DFT results

B1 In3 N5 Sc1 [R3m] / HSE / theoretical smallest valence-to-conduction band gap at the same k-point 1.268 eV
In2 S4 Te1 [C2/m], ε_biax = -1.5% in the (001) plane / HSE06+D3 / theoretical smallest valence-to-conduction band gap at the same k-point 2.078 eV
AuPbCl₃ (gold lead chloride) [Pm], in the AgPbCl₃ lattice / optB86b-vdW / theoretical smallest valence-to-conduction band gap at the same k-point 3.282 eV
SrZnO2 [R-3m] / r²SCAN / theoretical smallest valence-to-conduction band gap at the same k-point 3.456 eV [measured: SrZnO2 (Pnma): band gap = 3.95 eV (nanostructure, optical absorption edge)]
InAl3Ga2N6 [Cm], +3% biaxial strain in the (001) plane, other dimensions held / HLE17 / theoretical smallest valence-to-conduction band gap at the same k-point 2.470 eV
Li2ScTlS2Se2 [P1], -2.25% uniaxial strain along [010] / HSE / theoretical smallest valence-to-conduction band gap at the same k-point 2.841 eV / ΔE vs. the undeformed cell 0.783 meV/atom / tension-positive uniaxial stress -0.428 GPa
beta-AuSe / HISS+SOC (remark: doubtful) / theoretical smallest valence-to-conduction band gap at the same k-point 1.835 eV
MgTiIrGa [F-43m], +1% uniaxial strain along [111] / DD-r²SCANH / theoretical smallest valence-to-conduction band gap at the same k-point 1.582 eV